First-principles data

Within GW (G₀W₀@PBE), Ag1 Cl1 (space group F-43m, no. 216) ([110] axis strained uniaxially by +1%) is found to have a computed band gap of 2.80 eV. Measurements on unstrained Ag1 Cl1 (Fm-3m) find a band gap of 3.29 eV (indirect). δ′-NbN (space group P63/mmc) (started as NiAs type) was studied in DFT-PBE, where its average volume per atom equals 10.9 Å^3/atom. Experiment gives NbN (P63/mmc) a volume of 10.55 Å³/atom (diffraction). Mg2 O3 Zn1 (space group P-3m1, no. 164) was studied in DFT-r2SCAN, where its cell parameter a equals 2.991 Å, its length of lattice vector c equals 14.61 Å, its D_calc equals 4.751 g/cm³, its mean nearest-neighbour distance equals 2.105 Å, its shortest O nearest-neighbour distance equals 2.095 Å and its longest O–neighbour distance in the first coordination sphere equals 2.135 Å. Within GW (G₀W₀@PBE), LuF3 (space group P-3m1) (remark: doubtful) is found to have a computed band gap of 7.29 eV. Pb1 Pd1 S2 (space group Imma, no. 74) was studied in DFT-r2SCAN (remark: doubtful), where its harmonic average of the effective mass of holes over crystal directions equals 0.475 m_e. Within DFT-r2SCAN, Cd3 Se2 Te2 Zn1 (space group P3m1, no. 156) is found to have an elastic Debye temperature θD of 175.3 K. Al1 Cu1 O1 Se1 (space group R3m, no. 160) was studied in DFT-PBE, where its computed band gap equals 0.00 eV. Within PET-OMat-S (machine-learned potential), CuAu-ordered InGaSb2 ([100] axis strained uniaxially by -0.8%) is found to have a lowest zone-center optical phonon frequency (negative if imaginary) of 39.58 cm-1. A sheet of TaPtS4 (+1.5% biaxial strain in its plane) was studied in PET-MAD-S 1.6 (machine-learned potential), where its E(ε) − E(0) equals 3.887 meV per atom and its average in-plane stress (tensile positive) equals 1.141 N/m. Ag3 Bi2 Sb1 Se6 (space group P-3m1, no. 164) (at the lattice parameters of Ag3Bi2SbS6) was studied in DFT-r2SCAN, where its mean nearest-neighbour distance equals 2.767 Å and its average nearest-neighbor distance at the 6-coordinate Se site equals 2.798 Å. Within DFT-PBEsol, P1 W1 (space group P-6m2, no. 187) is found to have a D_calc of 12.52 g/cm³, a mean nearest-neighbour distance of 2.446 Å, a cell parameter a of 3.210 Å, a length of lattice vector c of 3.193 Å and an average nearest-neighbor distance at the 6-coordinate P site of 2.446 Å. Experiment gives P1 W1 (Pnma) a density of 12.4 g/cm³. Within DFT-PBE, Mo1 O12 W3 (space group R-3, no. 148) is found to have a modulus of rigidity (Hill average) of 114.9 GPa, a Young's modulus E in the Hill approximation of 282.1 GPa, an elastic stiffness c11 of 319.2 GPa, an elastic stiffness c12 of 70.38 GPa and an elastic stiffness c13 of 127.8 GPa. Pt1 Ru1 (space group P-6m2, no. 187) (P = 2 GPa) was studied in DFT-PBEsol, where its D(E) averaged from about 0.2 eV below to about 0.2 eV above EF equals 1.342 states/eV per atom and its mean carrier speed at the Fermi energy equals 3.686 10⁵ m/s. Ta3SbS10 (space group P4mm) was studied in DFT-PBEsol, where its D(E) averaged from about 0.4 eV below to about 0.4 eV above EF equals 0.281 states/eV per atom. Within DFT (LDA), Pt1 Tl4 (space group Im-3m, no. 229) (P = 4 GPa) is found to have an average volume per atom of 25.1 Å^3/atom. Co2 Mo1 Ti3 (space group Fmm2, no. 42) was studied in SevenNet-0 (machine-learned potential), where its lowest zone-center optical phonon frequency (negative if imaginary) equals 73.87 cm-1. Within DFT-PBEsol, Cl1 Tl1 (space group Cmcm, no. 63) (biaxially strained by -0.5% in the (100) plane) is found to have a lowest zone-center optical phonon frequency (negative if imaginary) of 21.43 cm-1, an average ε∞ of 5.376 and a static refractive index n(0) averaged over directions of 2.319. Experimentally, unstrained Cl1 Tl1 (Pm-3m) has an electronic permittivity of 5.1 (square of refractive index) and a refractive index of 2.198 (at 750 nm). Ag1 Co1 (space group P-3m1, no. 164) was studied in LAK, where its D(E) averaged from about 0.2 eV below to about 0.2 eV above EF equals 0.563 states/eV per atom, its mean carrier speed at the Fermi energy equals 5.040 10⁵ m/s, its spin polarization near the Fermi level equals -53.63 % and its highest spin magnetic moment among all atomic sites equals 2.093 μ_B. A freestanding sheet of Cl2 Ni1 O2 Sn1 (uniaxial strain εxx = -0.75%, x ∥ shortest lattice vector) was studied in HSEsol, where its magnetic moment per atom equals 0.33 μ_B/atom. Within DFT-PBEsol, Co1 Hf1 Pt1 Si2 (space group Cmme, no. 67) is found to have a ΔHf of -0.83 eV/atom. Hf1 O4 Si1 (space group P-421m, no. 113) was studied in WC, where its harmonic average of the effective mass of holes over crystal directions equals 2.147 m_e. Within DFT-HSE06, Al1 N2 Sc1 (space group P4/mmm, no. 123) is found to have a computed minimum direct band gap of 1.824 eV. spinel CuCo2S4 was studied in WC (remark: doubtful: it includes the strain energy of another functional's geometry), where its ΔHf equals -0.53 eV/atom. Ca1 O6 Sn2 Sr1 (space group P4/mmm, no. 123) (P = 3 GPa) was studied in BLYP, where its average electron effective mass equals 0.18 m_e.